Simulation summary

In1 Sc1 Sr1 (space group P4/nmm) / HSE06 / mean atomic volume: 33 Å³/atom
Au1 Cr1 O2 (space group R-3m) / SevenNet-0 (machine-learned potential) (remark: not the ground state) / mean atomic volume: 13 Å³/atom
polar orthorhombic ZrO2, +1% equibiaxial strain in (010) / PBEsol / mean atomic volume: 11 Å³/atom; vs measured: unstrained ZrO2 (Pca21): volume 11.28 Å³/atom (diffraction)
wurtzite InAs (space group P63mc), -1.6% uniaxial strain along [0001] / LAK / mean atomic volume: 30 Å³/atom; vs measured: unstrained InAs (F-43m): volume 27.79 Å³/atom (diffraction)
Fe1 La3 Sb1 (space group P4mm) / r2SCAN / mean atomic volume: 29 Å³/atom
Ag2 B1 Zn6 (space group Fm-3m) / optB86b-vdW / mean atomic volume: 15 Å³/atom
As2 Ga2 In5 P5 (space group R3m), -0.75% equibiaxial strain in (0001) / PET-MAD-S 1.6 (machine-learned potential) / mean atomic volume: 25 Å³/atom
O1 S1 Sb2 Se1 (space group C2/m) / HSE06+D3(BJ) / mean atomic volume: 21 Å³/atom
Fe2 Ga1 Ti3 (space group P4/mmm) / MACE-MPA-0 (machine-learned potential) / mean atomic volume: 14 Å³/atom
Ag1 Au5 Pt2 (space group I4/mmm) / HSE12 / mean atomic volume: 17 Å³/atom
Ag1 Co4 Ti1 (space group F-43m) / PBEsol (remark: doubtful) / mean atomic volume: 12 Å³/atom
La1 Si2 Y1 (space group Amm2) / HSE12 / mean atomic volume: 24 Å³/atom
tetragonal CdP2 / HSE06 / mean atomic volume: 23 Å³/atom; vs measured: volume 23.04 Å³/atom (diffraction)
Au1 Ga1 Hf1 (space group F-43m), +2% equibiaxial strain in (001) / PET-OMat-S (machine-learned potential) / mean atomic volume: 21 Å³/atom
ordered KIn0.5Ga0.5S2 (space group I-4) / HSE06 / mean atomic volume: 28 Å³/atom
Pd2 Y3 Zn1 (space group P4/mmm) / PBEsol / mean atomic volume: 21 Å³/atom
SnSi7 (space group P-4m2), -1% biaxial strain in the (001) plane / rVV10 / mean atomic volume: 22 Å³/atom
3R-NbSe2 / HSE06+D3(BJ) / mean atomic volume: 20 Å³/atom; vs measured: volume 21.62 Å³/atom (diffraction)
Al2 In4 N5 P1 (space group P3m1) / mBEEF / mean atomic volume: 15 Å³/atom
PtCuAl (space group Ama2) / PET-MAD-S 1.6 (machine-learned potential) / mean atomic volume: 14 Å³/atom
Au4 Hf1 Sc1 (space group P4/mmm) / PBEsol / mean atomic volume: 18 Å³/atom
Al1 In2 (space group I4/mcm) / PBEsol / mean atomic volume: 23 Å³/atom
Li6 O1 Te2 (space group Fm-3m) / HSE06 / mean atomic volume: 17 Å³/atom
As1 S1 Si1 (space group P-1), uniaxial [100] strain of +1.2% / PET-MAD-S 1.6+D3(BJ) (machine-learned potential) / mean atomic volume: 23 Å³/atom
B1 Br2 Cd2 O3 Rb1 (space group R32) / optB86b-vdW / mean atomic volume: 27 Å³/atom
H1 Nb1 Se2 (space group R3m) / SevenNet-0+D3(BJ) (machine-learned potential) / mean atomic volume: 18 Å³/atom
Heusler MnCo2Sn / PET-OMat-S (machine-learned potential) / mean atomic volume: 13 Å³/atom; vs measured: volume 13.57 Å³/atom (diffraction)
Cd1 In1 Sr1 Zn2 (space group Imm2) / HSEsol / mean atomic volume: 23 Å³/atom
MnFe2Al (space group Fm-3m) / HSE06 (remark: not the ground state; doubtful) / mean atomic volume: 14 Å³/atom
CdAs2O6 (space group P-31m) / PBEsol / mean atomic volume: 11 Å³/atom; vs measured: volume 10.91 Å³/atom (293 K, diffraction)
Ba2 O7 Ta2 (space group Imma) / PBEsol / mean atomic volume: 15 Å³/atom
Ag1 Si1 Zr2 (space group P4/mmm) / HISS / mean atomic volume: 18 Å³/atom